Lattice constant a: calculated and measured

CeCoGeH (P4/nmm). Calculations give 3.97 Å with r2SCAN. Experiment gives 4.04 Å.

D022 VNi3 (I4/mmm). Calculations give 3.444 Å with LDA, 3.477 Å with HSE06 and 3.475 Å with PBE0. Experiment gives 3.55 Å (TiAl3 type (DO22)) and 3.542 Å (D022).

tetragonal Rb2KScF6. Calculations give 6.297 Å with r2SCAN. In the lab it is 6.366 Å (240 K, diffraction).

Lu3Au3Sb4 (I-43d). Calculations give 9.792 Å with r2SCAN and 9.795 Å with HSE06. Measurements give 9.723 Å (Au3Y3Sb4 type).